First-principles data

## SrLaGa3O7 [Cmm2], wavelength: 193, thickness: 1200, diameter: 40, bias: 3, gap: HSE06, bands: semilocal
a photodiode's simulation (drift-diffusion, with HSE06's gap and AMSET on r²SCAN's bands) results
photodetector bandwidth: 7.95 GHz
quantum efficiency η at λ = 193 nm: 100 %
bandwidth-efficiency product: 7.95 GHz
saturation photocurrent per unit area: 1142.6 A/cm²

## NbVO4 [P-421m]
r²SCAN+U results
theoretical bandgap energy: 1.20 eV

## Na4MoO5 [P21/c]
r2SCAN results
volume per atom: 11.8 Å^3/atom
measured: Na4MoO5 (P-1): volume = 12.72 Å³/atom (diffraction)

## Sr3LaAgMn2O9 [P321], temperature: 300
Boltzmann equation in r²SCAN+U results
remark: without scattering by spins
average lattice thermal conductivity at 300 K (r2SCAN+U): 2.07 W/m·K
minimum over directions of the lattice thermal conductivity κ_l at 300 K from Boltzmann transport using r2SCAN with a Hubbard U correction: 1.78 W/m·K
lattice thermal conductivity anisotropy κ_max/κ_min at 300 K (r2SCAN+U, BTE): 1.49

## ordered Mg0.125Cd0.875Te [F-43m]
r2SCAN results
optical dielectric constant: 7.08

## beryllium chloride (BeCl2) [I-42d]
HSE06 results
theoretical direct gap E_g^dir: 7.71 eV

## Mg9Si5 [P63/m]
r2SCAN results
ΔH_f: -0.13 eV atom⁻¹

## MnCo7 [Fm-3m]
r2SCAN results
magnetic moment: 1.98 μ_B/atom

## Hf3SnO8 [Immm]
G0W0 from r²SCAN (with r²SCAN's spin-orbit coupling added) results
theoretical spin-orbit-corrected G0W0 minimum direct gap: 5.01 eV
theoretical difference between the direct and fundamental band gaps (G0W0+SOC): 0.00 eV

## NbMoC2 [P63/mmc]
r2SCAN results
magnetic moment: 0.00 μ_B/atom

## SrLa7Ni4Se8S8 [Cm]
PBEsol results
density: 6.06 g/cc
energy above the convex hull of competing phases: 45 meV atom⁻¹
total DOS at the Fermi energy: 0.46 per eV per atom

## Cu2CdSnTe3S [Cm], (0 1 0)-oriented surface
r²SCAN+rVV10 results
E_surf: 0.58 J/m^2

## Cs2Cu2TiSe4 [P42/mcm]
MPB, on r²SCAN+rVV10 with the gap of HSE06 results
min. pitch of two adjacent waveguides operating at 1310 nm: 1425 nm

## FeInO3 [Pnma], (0 1 1)-oriented surface
r²SCAN+U results
E_surf: 1.42 J/m^2

## FeCrO3 [Pna21]
Boltzmann equation in the hybrid HSE06 results
remark: without scattering by spins
κ_ph anisotropy ratio (max/min, 300 K, HSE06-BTE): 1.82
smallest eigenvalue of κ_lat (HSE06, phonon BTE, T = 300 K): 7.21 W/m·K
directionally averaged HSE06 κ_L at 300 K: 10.5 W/m·K

## Pb3Bi3InTe8 [R-3m], (11-23)-oriented surface
r²SCAN+rVV10 results
E_surf: 0.31 J/m^2